Computed values

According to PET-OMat-S (machine-learned potential), TaNbC2 (P-6m2) has a shear modulus (Hill average) of 102.7 GPa, a Young's modulus (Hill average) of 273.6 GPa, an elastic constant C11 of 440.7 GPa, an elastic constant C12 of 177.1 GPa, an elastic constant C13 of 151.7 GPa and an elastic constant C33 of 607.9 GPa. At the LDA level, GeBi2Sb2Te7 (P3m1) shows a theoretical smallest direct gap of 0.225 eV. According to HSE06, In2Ga2Se3Te (P3m1) (+1.5% biaxial strain in the (0001) plane, other dimensions held) has a theoretical smallest direct gap of 0.592 eV. According to SCAN, Zn3Sb2 (Pn-3m) (remark: doubtful) has a density of states within about 0.2 eV of the Fermi level of 0.250 states/eV per atom. According to r²SCAN, Si2GeO6 (C222) (remark: doubtful) has a hole mass (harmonic mean over directions) of 3.085 m_e. At the MEAM (force field) level, CoCu (P-6m2) (+0.8% biaxial strain in the (10-10) plane) shows a volume of 11.7 Å³ per atom. At the PBE level, InGaPAs (R3m) (+0.75% biaxial strain in the (0001) plane) shows a strain normal to the (0001) plane of -0.360 %. At the PBE level, Fe4Co3Ni (P4/mmm) shows a density of states within about 0.2 eV of the Fermi level of 1.021 states/eV per atom, a spin polarisation near the Fermi level of -70.03 % and a largest spin moment on one atom of 2.777 μB. At the PBEsol level, Sr3HfTi2O9 (P4/mmm) (+0.8% biaxial strain in the (110) plane) shows a volume of 12.6 Å³ per atom. At the PBE+D3(BJ) level, Sn3S2Se4 (R3) (at 1 GPa) shows a theoretical smallest direct gap of 0.833 eV. According to PBEsol, PdNiGe2 (Pmn2_1) (+0.5% uniaxial strain along [100]) has a longest distance from Ge to its first shell of neighbours of 2.884 Å and a mean transverse strain of -0.224 %. At the PBE level, FeMnPdNi (Pmmm) (+2% uniaxial strain along [010]) shows a longest distance from Mn to its first shell of neighbours of 2.703 Å and a mean transverse strain of -0.693 %. According to PBEsol, HfGe5N8 (I-4) has a volume of 11.9 Å³ per atom. According to GLLB-SC, TiSi2GeO8 (P-1) has a hole mass (harmonic mean over directions) of 1.621 m_e. In the lab, unstrained Se (P3121) shows a volume of 26.10 Å³/atom (diffraction). At the PBE+D3(BJ) level, Se (P3_121) (-1.5% biaxial strain in the (0001) plane) shows a volume of 23.9 Å³ per atom. Measurements on unstrained Sc2O3 (Ia-3) find a volume of 11.89 Å³/atom (296 K, diffraction). According to rigid-ion Morse (force field), Sc2O3 (R3m) (+1% uniaxial strain along [1-100]) has a volume of 12.7 Å³ per atom.